DFT results

Compound; Space group; System; Method; Remark; Calculated electronic band gap [eV]; experimental value
rhombohedral BiFeO3; -; -3% biaxial strain in (10-10), no Poisson relaxation; PBE; not the ground state; 0.0; -
WMoS4; P-6m2; +1% biaxial strain in the (0001) plane; HSE06@PBE; -; 1.3; unstrained WMoS4 (alloy, P63/mmc): band gap = 1.4 eV (photoluminescence at ambient conditions)